Calculated properties

trigonal LiNbO3
functional: GGA-PBEsol
total (electronic + ionic) dielectric constant: 38.5
experimental value: static permittivity 28 (single crystal, along polar axis)

SnGe2O6 (space group C2, monoclinic)
functional: GGA-PBE
total (electronic + ionic) dielectric constant: 6.9

LuNbO4 (space group P2_1, monoclinic)
functional: GGA-PBE
total (electronic + ionic) dielectric constant: 22.8
experimental value: LuNbO4 (C2/c): static permittivity 17.4 (ceramic, microwave frequency (GHz))

SrCaOsH6 (space group F-43m, cubic)
functional: GGA-PBEsol
total (electronic + ionic) dielectric constant: 11.3

MgS (space group F-43m, cubic)
functional: GGA-PBE
total (electronic + ionic) dielectric constant: 6.7
experimental value: MgS (rock salt, Fm-3m): static permittivity 11

chalcopyrite CdGeP2 (space group I-42d, tetragonal)
functional: GGA-PBEsol
remark: doubtful
total (electronic + ionic) dielectric constant: 15.1
experimental value: static permittivity 12.02 (chalcopyrite)

Mg4Zn2S3Te3 (space group Cm, monoclinic)
functional: r²SCAN
total (electronic + ionic) dielectric constant: 8.2

K2AgP (space group Cmcm, orthorhombic)
functional: GGA-PBE
total (electronic + ionic) dielectric constant: 12.7

Zn3CdTe4 (space group P-43m, cubic)
functional: GGA-PBEsol
remark: doubtful
total (electronic + ionic) dielectric constant: 11.8

InGa3O6 (space group R3, rhombohedral)
functional: GGA-PBEsol
total (electronic + ionic) dielectric constant: 15.0

CaBe2AsP (space group C2/m, monoclinic)
functional: GGA-PBE
remark: doubtful
total (electronic + ionic) dielectric constant: 15.9

rock salt SrSe
functional: GGA-PBE
total (electronic + ionic) dielectric constant: 11.9
experimental value: static permittivity 8.5

NaLi2Cu3Cl6 (space group P31m, trigonal)
functional: GGA-PBE
remark: doubtful
total (electronic + ionic) dielectric constant: 6.9

Ti3SiC4 (space group P-43m)
functional: GGA-PBEsol
remark: doubtful: the k-mesh, or the interpolation on it, may be too coarse
total (electronic + ionic) dielectric constant: 24.8

Hf3ZrO8 (space group I-42m, tetragonal)
functional: GGA-PBE
total (electronic + ionic) dielectric constant: 149.0

Na8SeS3 (space group Pm-3m, cubic)
functional: GGA-PBEsol
total (electronic + ionic) dielectric constant: 6.9

Au3AsS3 (space group R3c, rhombohedral)
functional: GGA-PBEsol
total (electronic + ionic) dielectric constant: 13.6

LuYO3 (space group Cm)
functional: r²SCAN
total (electronic + ionic) dielectric constant: 20.1

Mg4SnSiO8 (space group F-43m, cubic)
functional: GGA-PBEsol
total (electronic + ionic) dielectric constant: 9.5

Ga2ScN3 (space group Cm, monoclinic)
functional: GGA-PBE
total (electronic + ionic) dielectric constant: 12.4

NaBiZrTiO6 (space group Cm)
functional: GGA-PBE
total (electronic + ionic) dielectric constant: 18.8
experimental value: NaBiZrTiO6 (alloy, R3c): static permittivity 274 (295 K, LCR meter)

SnSiO4 (space group Pc, monoclinic)
functional: GGA-PBEsol
total (electronic + ionic) dielectric constant: 5.3

In2ScAlO6 (space group R3, rhombohedral)
functional: GGA-PBEsol
total (electronic + ionic) dielectric constant: 14.4

ZrGeSi4N8 (space group C2/m, monoclinic)
functional: GGA-PBEsol
total (electronic + ionic) dielectric constant: 30.5

HfGeO4 (space group Cmmm, orthorhombic)
functional: GGA-PBEsol
total (electronic + ionic) dielectric constant: 20.3

Cs2KScH6 (space group Fm-3m, cubic)
functional: GGA-PBE
total (electronic + ionic) dielectric constant: 10.7

Cs3Rb3Cl3I2Br (space group Cmm2)
functional: GGA-PBEsol
total (electronic + ionic) dielectric constant: 9.3

BiOI (space group Pnma)
functional: r²SCAN
total (electronic + ionic) dielectric constant: 26.9

InGaAl2P3As (space group Cm, monoclinic)
functional: r²SCAN
total (electronic + ionic) dielectric constant: 11.1

Cs3KTl4O4 (space group P1, triclinic)
functional: r²SCAN
total (electronic + ionic) dielectric constant: 10.4

YGaAl2O6 (space group R3, rhombohedral)
functional: GGA-PBE
total (electronic + ionic) dielectric constant: 15.9

double perovskite Sr2LiReO6 (space group Fm-3m, cubic)
functional: GGA-PBE
total (electronic + ionic) dielectric constant: 39.3